Experimentally, Ag3PS4 (Pmn21) has an optical gap of 2.43 eV (at room temperature, by diffuse reflectance). We ran HSE06@PBE on silver thiophosphate (Ag3PS4) (#31) and found that its calculated minimum direct energy gap is 2.267 eV.
We ran GGA-PBE on HfNbSi2 (Pmmm) and found that its cell volume per atom is 16.7 Å3/atom.
We ran PBE0 on Sn2Sr3Ba3S2 (#115) and found that its calculated band gap is 0.86 eV.
Experiment gives unstrained HfO2 (P21/c) a volume of 11.53 Å³/atom (diffraction). When rutile hafnia (uniaxially strained by +2.4% along [100]) is calculated with GGA-PBE, the cell volume per atom is 12.6 Å3/atom.
Measurements on Co3Ti (Pm-3m) find a volume of 11.38 Å³/atom (diffraction). We ran EAM (force field) on γ′-Co3Ti and found that its cell volume per atom is 12.6 Å3/atom.
We ran PET-OMat-S (machine-learned potential) on HfCdZnGeO6 (#146) ((0001) in-plane biaxial strain of +2.25%) and found that its cell volume per atom is 11.7 Å3/atom.
When AlInPSb (#25) is calculated with PET-OMAD-S (machine-learned potential), the bulk modulus K is 58 GPa.
Experiment gives BiOBr (P4/nmm) a volume of 20.64 Å³/atom (diffraction). We ran CHGNet 0.3.0+D3(BJ) (machine-learned potential) on tetragonal bismuth oxide bromide and found that its cell volume per atom is 20.7 Å3/atom.
We ran GGA-PBE on AlInAsSb (#160) ((0001) in-plane biaxial strain of -1.2%) and found that its ε_⊥ (normal to the (0001) plane) is 0.620 %.
As measured, PtY (Pnma) has a formation enthalpy of -208 kJ/mol (powder, direct synthesis calorimetry at 1473 K). When FeB-type PtY is calculated with MACE-MPA-0 (machine-learned potential), the formation enthalpy is -1.26 eV per atom.
When MgHfO3 (I4/mcm) is calculated with GGA-PBE, the a is 5.579 angstrom, the cell parameter along the c axis is 7.976 angstrom, the density is 6.710 g/cm³ and the average distance from each atom to its closest neighbor is 2.108 angstrom.
We ran GGA-PBEsol on GaCuI4 (#82) ((001) in-plane biaxial strain of +1.5%) (remark: doubtful) and found that its CBM effective mass is 0.86 mₑ.
We ran GGA-PBE on Ga3InAs2Sb2 (#38) ((010) in-plane biaxial strain of +4.5%) and found that its calculated band gap is 0.00 eV.
When CdI2-type platinum diselenide ((0001) in-plane biaxial strain of +1%) is calculated with PBE+D3(BJ), the ε_⊥ (normal to the (0001) plane) is -1.332 %.
We ran GGA-PBEsol on LiNa2CuSe2 (P-6m2) (-0.5% biaxial strain in the (0001) plane) and found that its lowest optical phonon frequency at Γ (imaginary shown as negative) is 61.03 cm^-1.
When HfSSe (#156) is calculated with PBE+D3(BJ) (remark: doubtful), the cell volume per atom is 22.9 Å3/atom.
When Nb3Au (Pm-3n) (+4.5% uniaxial strain along [110]) is calculated with LDA, the D(E) averaged from about 0.2 eV below to about 0.2 eV above E_F is 1.380 states/eV per atom.
When WMoGe2Si2 (Amm2) (-0.5% biaxial strain in the (001) plane) is calculated with PET-MAD-S 1.6 (machine-learned potential), the strain energy is 0.920 meV/atom and the average in-plane stress (tensile positive) is -2.094 GPa.
We ran LDA on ordered In2S1.5Te1.5 (#160) and found that its calculated band gap is 0.00 eV.
In experiments on LaAlO3 (Pm-3m) at ambient pressure, the volume is 11.08 Å³/atom (diffraction). We ran SevenNet-0 (machine-learned potential) on LAO (LaAlO3) (#74) (P = 4 GPa) and found that its cell volume per atom is 10.9 Å3/atom.
We ran r²SCAN+D4 on MgLi2SiS4 (Pmn21) and found that its cell volume per atom is 19.9 Å3/atom.
We ran GFN1-xTB (tight binding) on GaB7N8 (#44) and found that its hole effective mass m_h* harmonically averaged over directions is 1.811 mₑ.
When Zn4S3Te (Cm) is calculated with PET-MAD-S 1.6 (machine-learned potential), the G_VRH is 30.20 GPa, the isotropic Young's modulus in the Voigt–Reuss–Hill (VRH) scheme is 78.54 GPa, the VRH Poisson's ratio is 0.300, the polycrystalline longitudinal elastic wave velocity v_l is 4.778 km/s, the polycrystalline transverse sound velocity is 2.552 km/s and the Θ_D (elastic) is 304.2 K.
When CrYLiO4 (#14) is calculated with r²SCAN, the net magnetic moment μ is 0.29 μB per atom.